First-principles data

cubic antiperovskite Ca3AuN was studied in r²SCAN, where its volume equals 22 Å3/atom. When Ca3AuN (Pm-3m) is measured, the volume is 22.42 Å³/atom (diffraction).